Calculated properties

At the HSE06 level, kesterite-type copper zinc tin sulfide (biaxially strained by +1.2% in the (001) plane) shows a V/N of 20 Å^3/atom. Experiment gives unstrained Cu2ZnSnS4 (I-4) a volume of 20.02 Å³/atom (293 K, diffraction).
At the PBEsol level, GdRhH6 [#166] shows a V/N of 8 Å^3/atom.
According to MS1, Y3InS6 [#146] has a V/N of 25 Å^3/atom.
According to MS2, Ge4Si3C [#156] has a V/N of 19 Å^3/atom.
According to r²SCAN, B3P2Sb [Imm2] has a V/N of 14 Å^3/atom.
According to GAM, Si3GeSn2 [P3m1] has a V/N of 26 Å^3/atom.
According to r²SCAN, ScNi4Al [#65] has a V/N of 13 Å^3/atom.
At the r²SCAN level, silicon dioxide [#72] shows a V/N of 13 Å^3/atom. As measured, SiO2 (P3221) has a volume of 13.03 Å³/atom (diffraction).
At the r2SCAN+rVV10 level, γ''-NbNi3 [#139] shows a V/N of 12 Å^3/atom. In the lab, it shows a volume of 12.14 Å³/atom (diffraction).
At the r²SCAN level, chalcopyrite GaAlP2 shows a V/N of 20 Å^3/atom.
At the r²SCAN level, Li3AgIn2Cl6 [#5] shows a V/N of 23 Å^3/atom.
According to BEEF-vdW, TiTaAlC [#186] has a V/N of 14 Å^3/atom.
According to r2SCAN+SOC, CaCu [#63] has a V/N of 24 Å^3/atom.
According to r2SCAN+rVV10, SrNiGe3 [#107] has a V/N of 19 Å^3/atom.
At the PBEsol level, Si2Ge3C [#44] (under 10 GPa pressure) shows a V/N of 16 Å^3/atom.
According to r2SCAN+D3(BJ), WMo2S5Te [#156] (biaxially strained by +0.5% in the (0001) plane) has a V/N of 19 Å^3/atom.
According to r²SCAN, Cd5ZnS4Se2 [#25] has a V/N of 25 Å^3/atom.
At the AM05 level, TaCo2B2 [#139] (biaxially strained by -1.5% in the (110) plane) shows a V/N of 9 Å^3/atom.
At the HSE06 level, BaTaO3 [#221] shows a V/N of 14 Å^3/atom.
At the PET-OMat-S+D3(BJ) (machine-learned potential) level, Ga3AlAs3Sb [#160] shows a V/N of 24 Å^3/atom.
At the SevenNet-0+D3(BJ) (machine-learned potential) level, Lu4S3O4 [#38] shows a V/N of 16 Å^3/atom.
According to r²SCAN, Mg2Zn4S3Te3 [#156] has a V/N of 25 Å^3/atom.
At the r2SCAN+D3(BJ) level, RbLiCl2 [#63] shows a V/N of 26 Å^3/atom.
At the r²SCAN level, cesium hexafluoroiodate(V) [#148] (biaxially strained by -1% in the (10-10) plane) shows a V/N of 19 Å^3/atom.
According to BEEF-vdW, SrHgCu2As2 [#164] has a V/N of 21 Å^3/atom.
According to r²SCAN, Cs4Sr4AsPBi2 [#107] has a V/N of 45 Å^3/atom.
At the r²SCAN level, LaGdY2Bi2 [C2/m] shows a V/N of 31 Å^3/atom.
At the PBEsol level, Sc3S2 [#166] shows a V/N of 19 Å^3/atom.
At the HSE12s+SOC level, Ti2Hf3WC3 [#156] shows a V/N of 15 Å^3/atom.
At the PBEsol+U level, Mg2CdZnTeSe3 [Pmm2] shows a V/N of 27 Å^3/atom.
According to PBEsol, zinc-blende ZnS has a V/N of 19 Å^3/atom. In experiments on it, the volume is 19.84 Å³/atom (diffraction).
At the r²SCAN level, Ba2Mg2CuAg [#74] shows a V/N of 31 Å^3/atom.